Simulation summary

Calculations on WCo4Ir4 (space group Cm) with HSE06 yield a calculated energy gap of 0.00 eV. Calculations on ZnLiNaS<sub>2</sub> (space group P3m1) ((0001) in-plane biaxial strain of +0.75%) with r²SCAN yield a calculated energy gap of 2.41 eV. When unstrained ZnLiNaS2 (alloy, P-3m1) is measured, the band gap is 3.41 eV (UV-Vis transmission). With HISS, we obtain for Sn<sub>2</sub>Cd<sub>3</sub>Se<sub>2</sub>Te<sub>3</sub> (space group C2/m) (lattice fixed to that of Pb<sub>3</sub>Sn<sub>2</sub>Se<sub>2</sub>Te<sub>3</sub>) (remark: doubtful) a calculated energy gap of 0.50 eV. With HSE06, we obtain for TlBi<sub>2</sub>S<sub>4</sub>Cl (space group C2/m) (1.5 GPa) a calculated energy gap of 1.72 eV.